First-principles data

Zr8NbSi7O32 (I-4, no. 82) by PBE0 → volume 10 Å³ per atom
CaMg3Si4O12 (C2, no. 5) by r2SCAN+rVV10 → shear modulus 68 GPa, Young's modulus 168 GPa
X2-Y2SiO5 (C2/c), interstitial Al by r2SCAN, against HSE06's band edges → defect's donor level, below the conduction-band bottom 1.36 eV, defect's acceptor level, above the valence-band top 5.15 eV, defect's deepest level, from the nearer band edge 2.07 eV
ZnBeS2 (R3m) by r2SCAN meta-GGA → volume 17 Å³ per atom
Mo12(CN)N8 (Imm2, no. 44), spin polarisation off by r2SCAN meta-GGA → formation energy -0.1 eV per atom
TiRh8 (I4/mmm, no. 139) by r2SCAN meta-GGA → root-mean-square Fermi velocity 3.36 10⁵ m/s, plasma frequency along a 4.32 eV, plasma frequency along b 4.32 eV, plasma frequency along c 5.37 eV
TlSbTe2 (R-3m, no. 166) by HSE06 hybrid DFT → calculated least direct gap 0.45 eV, calculated band gap with spin-orbit coupling 0.18 eV, density 7.10 g/cm³, energy above competing phases -20 meV/atom [measured: density 7.26 g/cm³]
Pr3Si2S8I (C2/c, no. 15) by r2SCAN+rVV10 → volume 24 Å³ per atom [measured: volume 23.64 Å³/atom (diffraction)]
Ho3AlC3 (Pmma, no. 51) by r2SCAN+rVV10 → volume 17 Å³ per atom
AlTi2O5 (Cmcm) by HSE06 hybrid DFT → volume 11 Å³ per atom
famatinite-type In0.75Ga0.25As by r2SCAN+rVV10 → density 5.57 g/cm³, energy above competing phases 8 meV/atom, cohesive energy 3.27 eV/atom
Zn32Ta15AsO72 (P3, no. 143) by r2SCAN meta-GGA → density 7.68 g/cm³, energy above competing phases 35 meV/atom, cohesive energy 5.36 eV/atom
Zr5Sn3(10-10) slab (P6_3/mcm, no. 193) by r2SCAN meta-GGA → work function 4.3 eV
PrNiSi2(131) slab (Cmcm, no. 63), spin polarisation off by DFT (PBEsol) → surface energy 1.5 J/m²
ordered Hg0.5Cd0.25Zn0.25S (I-42m, no. 121) by r2SCAN+rVV10 → formation energy -0.5 eV per atom
MnAsO4 (P2_1/c, no. 14) by r2SCAN+U → bulk modulus 73 GPa
Sr2CaWO6 (I4/m) by HSE06 hybrid DFT → calculated least direct gap 4.59 eV, calculated band gap with spin-orbit coupling 4.54 eV [measured: Sr2CaWO6 (double perovskite, P21/c): band gap 3.51 eV (powder, optical gap quoted from earlier work)]
HgInAlO4 (Imma, no. 74) by r2SCAN meta-GGA → volume 12 Å³ per atom
FeNbTe2 (P2_1/c, no. 14) by r2SCAN+rVV10 → formation energy -0.4 eV per atom
Li2Mn2(PO4)3 (P-1, no. 2) by r2SCAN+U → largest atomic moment 3.32 μB, magnetisation 0.00 T, lead of parallel spins over the best other order -3 meV per magnetic atom
Ba3Ga2N4 (Pnna, no. 52) by r2SCAN+rVV10 → density 6.24 g/cm³, energy above competing phases -30 meV/atom, cohesive energy 4.34 eV/atom [measured: density 6.148 g/cm³ (orthorhombic, calculated from X-ray cell)]
Mg4Hf12N15F (I4/mmm), no spin by r2SCAN meta-GGA → volume 11 Å³ per atom
Hg2TeI3 (P2_1/c, no. 14) by HSE06 hybrid DFT → calculated band gap 2.5 eV
NiSn(BO3)2 (R-3, no. 148) by HSE06 (on a learned potential's structures, which DFT didn't relax again where its forces were small, with any size correction from that potential's own relaxations, and in HSE06's lattice) → migration barrier for O by vacancies along the easiest path, by HSE06 1.21 eV